Computed values

## hexagonal Hf2 In1 N1 in P6_3/mmc
HSE06 results
volume: 16.8 Å³/atom

## tetragonal Au2 Nb2 V1 in I4/mmm
r2SCAN-L results
volume: 17.0 Å³/atom

## monoclinic Hf1 Ir6 Pt3 Zr2 in C2/m
r²SCAN results
volume: 15.6 Å³/atom

## tetragonal C1 Hf1 N3 Ti3 in I4mm
MACE-MPA-0 (machine-learned potential) results
volume: 10.3 Å³/atom

## TiGe in Cmcm
MS-B86bl results
volume: 16.1 Å³/atom

## monoclinic Cu2 Na2 Te4 Ti1 in C2/m
HSE06 results
volume: 24.8 Å³/atom

## monoclinic As1 S2 Sb2 in C2/m, under an applied pressure of 3 GPa
HSE06+D3(BJ) results
volume: 21.2 Å³/atom
experimental value: As1 S2 Sb2 (C2/m) at ambient pressure: volume 24.04 Å³/atom (diffraction)

## tetragonal Ga3 P2 Sb1 in I-4m2, under an applied pressure of 3 GPa
PBEsol results
volume: 21.8 Å³/atom

## Ta5Cr in P4/mmm
r²SCAN results
volume: 16.9 Å³/atom

## orthorhombic N5 Ta1 W4 in Amm2
HSE06 results
volume: 10.2 Å³/atom

## monoclinic ordered Ga0.75Al0.25As in Pm
r²SCAN results
volume: 22.8 Å³/atom

## rhombohedral Al1 O1 Zr6 in R-3
LDA results
volume: 18.7 Å³/atom

## hexagonal Ag1 Na1 Te1 in P6_3/mmc
r²SCAN results
volume: 26.3 Å³/atom

## hexagonal Hf1 O1 S1 Ti1 in P6_3mc
rev-vdW-DF2 results
volume: 13.1 Å³/atom

## monoclinic Pb2O3 (dilead trioxide) in P2_1/c, +3% uniaxial deformation along [100]
PBEsol results
volume: 15.6 Å³/atom
experimental value: unstrained Pb2O3 (P21/c): volume 15.28 Å³/atom (diffraction)

## L12 tantalum trialuminide
r2SCAN+rVV10 results
volume: 15.6 Å³/atom
experimental value: TaAl3 (I4/mmm): volume 15.75 Å³/atom (293 K, diffraction)

## orthorhombic B1 In4 Sb5 in Imm2
r²SCAN results
volume: 31.2 Å³/atom

## tetragonal Ni1 Ta1 in P4/mmm
PBEsol results
volume: 13.9 Å³/atom

## Ti3W5 in Cmmm
SCAN results
volume: 15.5 Å³/atom

## rhombohedral Ag1 Ba2 Cu1 in R3m, -1% (11-20) biaxial strain
MACE-MPA-0 (machine-learned potential) results
volume: 40.0 Å³/atom

## orthorhombic Au2 Ga1 La1 Zn1 in F222
MACE-MPA-0 (machine-learned potential) results
volume: 21.5 Å³/atom

## tetragonal Ca1 Ir1 Sn1 in P4/nmm, +3% (001) biaxial strain
r²SCAN results
volume: 24.0 Å³/atom

## orthorhombic ordered Sr0.75Ca0.25AuSb in Fmm2
PET-OMAD-S (machine-learned potential) results
volume: 27.0 Å³/atom

## cubic Al1 Mo1 Ti2 in Fm-3m
LDA results
volume: 15.1 Å³/atom